Calculated properties

1. FeCoMn2 [Fm-3m, cubic]: GGA-PBEsol (remark: doubtful) formation enthalpy 0.1 eV atom⁻¹
2. BiSb5Se6 [P3m1, trigonal], using the BiSb5Te6 cell parameters: r²SCAN+rVV10 (remark: doubtful) density of states N(E) averaged over approximately EF ± 0.4 eV 0.122 states/eV per atom
3. RuCu3 [P-6m2, hexagonal]: optB88-vdW (remark: doubtful: it includes the strain energy of another functional's geometry) formation enthalpy 0.2 eV atom⁻¹
4. MoZrSe4, sheet, on the lattice of MoReSe4: GGA-PBE density of states N(E) averaged over approximately EF ± 0.2 eV 0.658 states/eV per atom
5. ZrO2 [Pca21, orthorhombic], uniaxial [001] strain of +2.25%: GGA-PBEsol calculated Eg^dir 3.722 eV [experiment: unstrained ZrO2 (monoclinic, P21/c): smallest direct gap 5.3 eV (electron energy loss spectroscopy)]
6. Ta2NbC3 [Ima2, orthorhombic]: MACE-MPA-0 (machine-learned potential) formation enthalpy -0.1 eV atom⁻¹
7. CaAgGe [P-62m, hexagonal]: r²SCAN lattice parameter along the a axis 7.078 angstrom, unit-cell edge length c 4.446 angstrom, mass per unit volume 5.695 g/cm3, mean nearest-neighbor separation 2.850 angstrom, shortest center-to-vertex distance in the Ag coordination polyhedron 2.749 angstrom, longest center-to-vertex distance in the Ag coordination polyhedron 3.448 angstrom
8. MnZn [Pm-3m, cubic]: PET-OMat-S (machine-learned potential) atomic volume 14 A^3/atom [experiment: volume 14.47 Å³/atom (diffraction)]
9. Mo4SSeTe6 [Pm, monoclinic]: GLLB-SC orientationally averaged effective hole mass (harmonic average) 1.550 m₀
10. Hf2TiVN4 [Cmmm, orthorhombic], (001) biaxial strain, ε = +1%: SCAN (remark: doubtful) total magnetic moment per atom 0.2 μB/atom
11. SrPbZrTiO6 [Pmm2, orthorhombic], uniaxial [001] strain of +3%: SCAN (remark: doubtful) CBM effective mass 0.94 m₀
12. Si5Ge3 [P-43m, cubic], (111) biaxial strain, ε = +1.2%: MACE-MPA-0 (machine-learned potential) elastic strain energy 3.185 meV/atom, average in-plane stress (tensile positive) 1.947 GPa
13. Lu2YSc3O9 [P3m1], +3% biaxial strain in the (0001) plane, other dimensions held: r²SCAN CBM effective mass 1.44 m₀
14. Sn2S3Se, ultrathin sheet: LDA lattice parameter along the a axis 3.659 angstrom, cell length b 6.332 angstrom, mean nearest-neighbor separation 2.577 angstrom, thickness d from the bottommost to the topmost atom 3.083 angstrom
15. SrAg4PbO4 [C2, monoclinic]: vdW-DF-cx (remark: doubtful: it includes the strain energy of another functional's geometry) formation enthalpy -0.9 eV atom⁻¹
16. NaBaZrBiO6 [P4/nmm, tetragonal]: GGA-PBE (remark: doubtful) CBM effective mass 0.37 m₀
17. In2YAl3N6 [Cm], -0.5% biaxial strain in the (001) plane: GGA-PBEsol CBM effective mass 0.21 m₀
18. AgHgS [Cmcm]: AM05 atomic volume 25 A^3/atom
19. Nb3Te4 [P63/m, hexagonal], -3% strain along the [1-100] axis, no transverse cell relaxation: GGA-PBE density of states N(E) averaged over approximately EF ± 0.4 eV 0.445 states/eV per atom, elastic strain energy 7.079 meV/atom, σ (uniaxial, tension positive) -2.919 GPa
20. MnS [P63/mmc, hexagonal]: GGA-PBEsol (remark: not the ground state) DOS(EF) 0.684 states/eV per atom, mean Fermi velocity ⟨vF⟩ 3.413 10⁵ m/s, spin polarization near EF 21.42 %, max. atomic spin moment ms 3.860 Bohr magnetons [experiment: MnS (α, Fm-3m): ordered moment 5 μB (for Mn, low temperature, neutron diffraction)]
21. InAs2AlN4 [P3m1]: GGA-PBE formation enthalpy 0.3 eV atom⁻¹
22. Sr2TiNbO6 [P4/mmm, tetragonal], (110) biaxial strain, ε = +2.4%: MACE-MPA-0 (machine-learned potential) atomic volume 13 A^3/atom
23. TiVSnS6, ultrathin sheet: GGA-PBE density of states N(E) averaged over approximately EF ± 0.2 eV 0.456 states/eV per atom
24. Te2MoO9 [Cmmm, orthorhombic]: GGA-PBE mass per unit volume 4.581 g/cm3, mean nearest-neighbor separation 1.915 angstrom, lattice parameter along the a axis 7.319 angstrom, cell length b 12.83 angstrom, unit-cell edge length c 3.823 angstrom, mean bond length between the Te site and its 6 nearest neighbours 1.928 angstrom